compound, space group, case, method, remark, result, experiment
B2 RuTi, -, -, HSEsol, -, formation enthalpy -1.0 eV/atom, "formation enthalpy = -154 kJ/mol, or -0.798 eV per atom (by calorimetry)"
Ti3SiC2, P63/mmc, -, optB88-vdW, -, polycrystalline shear modulus G 137 GPa; tensile modulus (isotropic) 330 GPa; ν_iso 0.201; elastic stiffness c11 361 GPa; elastic stiffness c12 90.0 GPa; elastic stiffness c13 102 GPa, "shear modulus = 139 GPa, Young's modulus = 338.8 GPa (hexagonal 312 MAX phase, ceramic, 300 K, ultrasonic pulse-echo), Poisson's ratio = 0.2 (polycrystal)"
LaRu₄Sb₁₂ (lanthanum ruthenium antimonide), Im3̄, -, HSEsol, perhaps far from converged in the k-mesh, polycrystalline shear modulus G 61.2 GPa; tensile modulus (isotropic) 157 GPa; ν_iso 0.280; elastic stiffness c11 236 GPa; elastic stiffness c12 60.3 GPa; elastic stiffness c13 60.3 GPa, "C11 = 167.6 GPa (single crystal, 77 K, ultrasound)"
wolframite-type manganese(II) molybdate, -, -, r2SCAN meta-GGA, -, average volume per atom 11 Å^3/atom, MnMoO4 (C2/m): volume = 14.23 Å³/atom (diffraction)
HgSO₄ (mercury(II) sulfate), Pmn2₁, -, HSE06 hybrid DFT, -, calculated direct band gap 3.71 eV, -
chalcopyrite silver gallium disulfide, I4̄2d, -, AM05, -, longitudinal acoustic velocity (vL) 4.58 km/s; transverse speed of sound 2.21 km/s; Debye temperature θD 265 K, Debye temperature = 255 K (T → 0 K)
NbCsB₂O₆, Pmn2₁, on the r2SCAN structure, DD-RSH-CAM with spin-orbit coupling, -, calculated energy gap 6.8 eV, -
Cu4O3, I41/amd, -, rVV10, in its own antiferromagnetic order, magnetic moment per atom 0.0 μB/atom, -
γ-copper monoiodide, F4̄3m, -, r2SCAN meta-GGA, -, bulk modulus K 44 GPa, "bulk modulus = 36.6 GPa (powder, high-pressure neutron diffraction)"
ZnS₂ (zinc disulfide), Pa3̄, -, r2SCAN meta-GGA, -, formation enthalpy -0.5 eV/atom, -
Pr₂Te₄O₁₁, C2/c, -, PBE0, -, lattice parameter a 12.736 Å; b lattice parameter 5.294 Å; lattice parameter c 16.562 Å; angle between the a and c axes 104.53 degrees, -
211 MAX phase AlNb₂C, -, -, OFR2, -, average volume per atom 14 Å^3/atom, -
ZnBr₂ (zinc(II) bromide), I4₁/acd, -, r2SCAN meta-GGA, -, formation enthalpy -1.0 eV/atom, formation enthalpy = -330 kJ/mol (tetragonal)
CdI2-type vanadous chloride, -, -, vdW-DF-cx, -, formation enthalpy -1.3 eV/atom, formation enthalpy = -1.56 eV/atom (298 K)
BaMnO₃ (barium manganese trioxide), P6₃mc, -, DFT-LDA, -, static dielectric constant 34, -
NaInSe2, R-3m, -, vdW-DF-cx, -, average volume per atom 24 Å^3/atom, volume = 23.79 Å³/atom (diffraction)
zinc-blende AlP, F-43m, -, vdW-DF-cx, -, longitudinal acoustic velocity (vL) 7.94 km/s; transverse speed of sound 4.44 km/s; Debye temperature θD 532 K, Debye temperature = 687 K (300 K)
B1 strontium monotelluride, -, -, r2SCAN0, -, lattice parameter a 6.695 Å, a = 6.65 Å (rock salt)
Li₂B₄O₇ (LB4), I4₁cd, -, AM05, -, elastic stiffness c33 37.6 GPa; elastic stiffness c44 52.8 GPa; elastic stiffness c66 55.1 GPa, "C33 = 56.8 GPa (tetragonal (4mm), single crystal), C44 = 58.5 GPa (tetragonal (4mm), single crystal), C66 = 47.5 GPa (single crystal, 298 K)"
Cs₂SO₄ (cesium sulphate), Pnma, -, GGA-PBEsol, without LO-TO splitting, ω_max(Γ) 1111 cm-1, -
RbCuZrS₃ (rubidium copper zirconium sulfide), Cmcm, -, vdW-DF3-opt2, -, lattice parameter a 3.744 Å; b lattice parameter 14.487 Å; lattice parameter c 9.766 Å, "a = 3.76 Å (single crystal, 293 K, single-crystal X-ray diffraction, on the paper's own axes)"
CsSmGeSe4, P212121, -, r2SCAN+D4, -, formation enthalpy -1.4 eV/atom, -
PtTe, R-3m, -, PBE+D3, -, longitudinal acoustic velocity (vL) 3.17 km/s; transverse speed of sound 1.60 km/s; Debye temperature θD 184 K, -
DyVO4, I41/amd, -, r2SCAN meta-GGA, -, polycrystalline shear modulus G 53.9 GPa; tensile modulus (isotropic) 144 GPa; elastic stiffness c11 259 GPa; elastic stiffness c12 52.0 GPa; elastic stiffness c13 91.3 GPa; elastic stiffness c33 324 GPa, "C11 = 242 GPa, C12 = 50 GPa (tetragonal I4_1/amd, 298 K, Brillouin scattering)"